First-principles data

ZrCl4 (P2/c), -1% uniaxial strain along [100]; PBE+D3(BJ); unit-cell edge length a 6.261 Å; unit-cell parameter b 7.432 Å; c lattice constant 6.201 Å; ρ 2.821 g/cc; average nearest-neighbor distance 2.394 Å; shortest center-to-vertex distance in the Cl coordination polyhedron 2.325 Å; vs observed: ZrCl4 (P2/c): a = 6.361, b = 7.407, c = 6.256 Å (X-ray diffraction, on the paper's own axes); unstrained ZrCl4 (monoclinic, P2/c): density = 2.803 g/cm³ (288 K)
LiCaGaAs2 (P3m1), -3.6% biaxial strain in the (0001) plane; PBE+D3 (remark: without LO-TO splitting); top zone-centre optical mode 418 cm-1
ordered NaCl0.5Br0.5 (R-3m), +2% biaxial strain in the (10-10) plane; PBE (remark: without LO-TO splitting); top zone-centre optical mode 195 cm-1
Zr2N2ClBr (Pmm2), +1.6% biaxial strain in the (001) plane, other dimensions held; HSE06@PBE; calculated direct band gap 2.975 eV
Ag2NiSn (Pm), +0.75% biaxial strain in the (001) plane; PW91; electronic density of states near the Fermi level (within about 0.2 eV) 0.489 states/eV per atom; E_strain 0.747 meV/atom; average in-plane normal stress (+ tensile, − compressive) 0.783 GPa
BaSrHf2O6 (Amm2); PBEsol; ΔH_f -3.27 eV atom⁻¹
ordered GaP0.875Sb0.125 (Cm); PET-OMat-S (machine-learned potential); atomic volume 21.9 Å3/atom
Sr2CoWS6 (Fm-3m), at 8 GPa; PBE; unit-cell edge length a 9.137 Å; ρ 5.315 g/cc; average nearest-neighbor distance 2.444 Å; shortest center-to-vertex distance in the S coordination polyhedron 2.234 Å; longest S bond length in the first coordination shell 2.334 Å; change in cell volume -8.531 %